Zn2SSe [P3m1] (under biaxial strain of +3% in the (0001) plane) was studied in PBEsol, where its calculated band gap equals 1.36 eV.
Within vdW-DF-cx, Ir2CoNi5Si8 [Pm] (3 GPa) is found to have a calculated band gap of 0.00 eV.
YIn2N3 [Immm] (+0.8% biaxial strain in the (001) plane) was studied in rSCAN, where its calculated band gap equals 0.69 eV.
Within PW91, CaSeO4 [P6222] (in the CaSO4 lattice) is found to have a calculated band gap of 4.15 eV.
Within PBE, Cu3PS2Se2 [C2] (sheared by +2.25% between the [100] and [010] axes) is found to have a calculated band gap of 0.42 eV.
FeMnNi [Fmm2] (+2% uniaxial deformation along [100]) was studied in PBE, where its calculated band gap equals 0.00 eV.
In6AlBN2P6 [Imm2] (+0.75% uniaxial deformation along [010]) was studied in PBE, where its calculated band gap equals 0.00 eV.
Within PBEsol, C13Si3 [P3m1] is found to have a calculated band gap of 0.00 eV.
KLaZr2O6 [Pmm2] was studied in HSE06, where its calculated band gap equals 4.85 eV.
A nanosheet of BaSn3O4 was studied in HSE06@PBE, where its calculated band gap equals 2.55 eV.
Mg2SSe [P3m1] (+1% uniaxial deformation along [0001]) was studied in LDA, where its calculated band gap equals 2.56 eV.
HgZnSeTe [R3m] (-1.2% biaxial strain in the (0001) plane) was studied in r²SCAN0+D4, where its calculated band gap equals 1.34 eV.
KLaTi2O6 [Amm2] was studied in HSE06, where its calculated band gap equals 3.56 eV.
Within r2SCAN, TiHfNbN3 [P3m1] is found to have a calculated band gap of 0.00 eV.
Within PBEsol, Mg3Zn5S4Se4 [Pm] (-0.75% uniaxial deformation along [010]) is found to have a calculated band gap of 1.77 eV.
Y2TaAsO8 [Cm] (under biaxial strain of -3% in the (100) plane) was studied in PBEsol, where its calculated band gap equals 2.68 eV.
Ca3H2I4 [I4/mmm] (6 GPa) was studied in PBE0@PBE, where its calculated band gap equals 3.76 eV.
Within LDA, CdCl2-type NiCl2 [R-3m] is found to have a calculated band gap of 0.45 eV. In the lab, it shows a band gap of 4.7 eV (single crystal, 100 K, photoconductivity).
Al3AsSb2 [P3m1] was studied in PBEsol, where its calculated band gap equals 0.28 eV.
Zn2HfSnO6 [R3] was studied in PBE0@PBE, where its calculated band gap equals 5.31 eV.
Ga2TeSe [R3m] (8 GPa) was studied in HSEsol, where its calculated band gap equals 0.40 eV. Experimentally, GaTe0.5Se0.5 (alloy, monoclinic, C2/m) has a band gap of 1.8 eV (nanostructure, photoluminescence).
LiC [Fm-3m] was studied in r²SCAN+D3(BJ), where its calculated band gap equals 0.00 eV.
Within PBEsol, ZrTaTi2Si4 [Cmmm] (-1.5% biaxial strain in the (001) plane) is found to have a calculated band gap of 0.00 eV.
Within PBEsol, Ti4MoCN4 [Imm2] is found to have a calculated band gap of 0.00 eV.